DFT results

When Al₆N₄PAs (#156) is calculated with r2SCAN+D4, the ΔH_f is -0.99 eV per atom. When Mg4PtCu (I422) is calculated with DFT (LDA), the ΔH_f is -0.41 eV per atom. When SnInAg₈Au₂ (#8) is calculated with DFT-r2SCAN, the ΔH_f is -0.02 eV per atom. We ran optB88-vdW on PtFrF₆ (#166) (remark: doubtful: it includes the strain energy of another functional's geometry) and found that its ΔH_f is -1.86 eV per atom. We ran DFT-r2SCAN on NiZrSi₄ (#166) and found that its ΔH_f is -0.41 eV per atom. We ran r2SCAN+D3(BJ) on AlAgCa₂S₄ (#121) and found that its ΔH_f is -1.57 eV per atom. We ran DFT-PBEsol on Ir₉TiHf₂ (#164) and found that its ΔH_f is -0.78 eV per atom. We ran AM05 on NiRhAl₄ (#97) (remark: doubtful: it includes the strain energy of another functional's geometry) and found that its ΔH_f is -0.51 eV per atom. We ran DFT-PBEsol on Ba3Au2Zn2As4 (P-3m1) and found that its ΔH_f is -0.79 eV per atom. When AlCuBa₂ (#160) is calculated with PET-OMat-S (machine-learned potential), the ΔH_f is -0.09 eV per atom. We ran DFT-r2SCAN on Hg₄SSe₂Te (#160) and found that its ΔH_f is -0.21 eV per atom. When Mg3Pd2In (P4/mmm) is calculated with DFT-HSE06 (remark: doubtful: it includes the strain energy of another functional's geometry), the ΔH_f is -0.64 eV per atom. We ran DFT-PBEsol on CuAgHf (#107) and found that its ΔH_f is -0.06 eV per atom. We ran DFT-HSE06 on YIr3B2 (P6/mmm) and found that its ΔH_f is -0.84 eV per atom. We ran DFT (LDA) on ZnPbSeTe (#160) (remark: doubtful: it includes the strain energy of another functional's geometry) and found that its ΔH_f is -0.29 eV per atom. When BiSbAlS₄Br (#8) is calculated with r2SCAN+D3(BJ), the ΔH_f is -0.81 eV per atom. We ran optB88-vdW on PdSn₃Ba (#107) and found that its ΔH_f is -0.68 eV per atom. When InGaAlSb3 (Cc) is calculated with DFT-r2SCAN, the ΔH_f is -0.24 eV per atom. We ran DFT-r2SCAN on Al₂CdSe₄ (#121) and found that its ΔH_f is -0.95 eV per atom. We ran LAK on Sn₄Te₃Se (#5) (remark: doubtful: it includes the strain energy of another functional's geometry) and found that its ΔH_f is 0.01 eV per atom. When BiSeI (P63mc) is calculated with optB86b-vdW, the ΔH_f is -0.60 eV per atom. When BiSeI (Pnma) is measured, the formation enthalpy is -102.4 kJ/mol (powder, 298 K, EMF with an ionic-liquid electrolyte). When AgPd₄Sr (#216) is calculated with DFT-r2SCAN, the ΔH_f is -0.35 eV per atom. We ran DFT-PBEsol on Rh₅Ni (#187) and found that its ΔH_f is 0.06 eV per atom. When Hg₅PbS₂Te₄ (#156) is calculated with N12, the ΔH_f is -0.08 eV per atom. We ran DFT-PBEsol on V5Ir (Cmmm) and found that its ΔH_f is -0.32 eV per atom. When InLiHf₂ (#123) is calculated with r2SCAN-L, the ΔH_f is 0.10 eV per atom. When Pb₉GdLa₂ (#164) is calculated with SevenNet-l3i5 (machine-learned potential), the ΔH_f is -0.42 eV per atom. When Al₂CuAgS₄ (#121) is calculated with PET-OMat-S+D3(BJ) (machine-learned potential), the ΔH_f is -0.82 eV per atom. When Nb2FeMn (Fm-3m) is calculated with MACE-MPA-0 (machine-learned potential), the ΔH_f is -0.09 eV per atom. When ScCuSi (P63/mmc) is calculated with rSCAN, the ΔH_f is -0.66 eV per atom. When Ga₃InPAs₃ (#25) is calculated with DFT-HSE06, the ΔH_f is -0.42 eV per atom. When Mg₆Se₂TeS₃ (#1) is calculated with DFT-r2SCAN, the ΔH_f is -1.48 eV per atom.